Computed values

(110) Fe2CoNi surface (space group P4/mmm), slab thickness = 8.1 Å / PW91 / net magnetization 2.0 μB/atom
MnCoSb4 (space group P2/m) / PBE / net magnetization 0.3 μB/atom
(110) VPtSi surface (space group F-43m), slab thickness = 6.2 Å / PBE (remark: doubtful) / net magnetization 0.3 μB/atom
AgPdMn2As2 (space group P-4m2) / PBE (remark: not the ground state) / net magnetization 1.4 μB/atom
Pd, (10-10) thin film, roughly 9 Å in thickness, outermost Pd sites occupied by Ni / PBEsol / net magnetization 0.5 μB/atom
CoPd (space group R-3m) / LDA / net magnetization 1.1 μB/atom [measured: CoPd (Fm-3m): saturation moment per atom = 1.16 μB (extrapolated to 0 K and infinite field, magnetic induction)]
MnFe2Si (space group Fm-3m) / PBE / net magnetization 0.8 μB/atom [measured: saturation moment per atom = 0.525 μB (magnetization)]
Ba2CoCuO6 (space group P-3m1) / LDA / net magnetization 0.0 μB/atom
Hf4Zr6AlVN12 (space group C2) / r2SCAN / net magnetization 0.1 μB/atom
(0001) D019 WCo3 surface (space group P63/mmc), slab thickness = 6.1 Å / PBE / net magnetization 0.4 μB/atom
EuZn3 (space group Fm-3m), (110) surface, 7.0 Å film / PBEsol / net magnetization 1.8 μB/atom
(110) Mn2NiZn surface (space group P4/mmm), slab thickness = 8.3 Å / PBE / net magnetization 2.0 μB/atom
Ni2MnIn (space group Fm-3m) / LDA / net magnetization 1.0 μB/atom [measured: saturation moment per atom = 1.1 μB]
CrTaTe4 (space group Pmn21), nanosheet, 1 monolayer / LDA / net magnetization 0.4 μB/atom
CrAsBr (space group P3m1), nanosheet, 1 monolayer / rev-vdW-DF2 / net magnetization 0.7 μB/atom
(110) MnNiAl2 surface (space group P4/mmm), slab thickness = 7.8 Å / rev-vdW-DF2 / net magnetization 0.6 μB/atom
awaruite (Ni3Fe), (111) facet, slab thickness = 4.1 Å / WC / net magnetization 1.2 μB/atom
(010) CoPtNi surface (space group Imm2), slab thickness = 5.4 Å / PBE (remark: doubtful) / net magnetization 0.7 μB/atom
(10-10) HfFeGe surface (space group P-62m), slab thickness = 5.6 Å / PBEsol (remark: doubtful) / net magnetization 0.4 μB/atom
(0001) Fe2Ni surface (space group P-3m1), slab thickness = 7.4 Å / PBE / net magnetization 2.1 μB/atom
CuFeOSe (space group P3m1), (11-20) surface, 3.5 Å film / revPBE (remark: not the ground state) / net magnetization 0.9 μB/atom
(110) CrAu4 surface (space group I4/m), slab thickness = 4.6 Å / r2SCAN / net magnetization 0.8 μB/atom
(001) EuO surface (space group Fm-3m), slab thickness = 5.1 Å / LDA / net magnetization 3.5 μB/atom
HfZr2VN4 (space group Cmmm) / HSE06 / net magnetization 0.2 μB/atom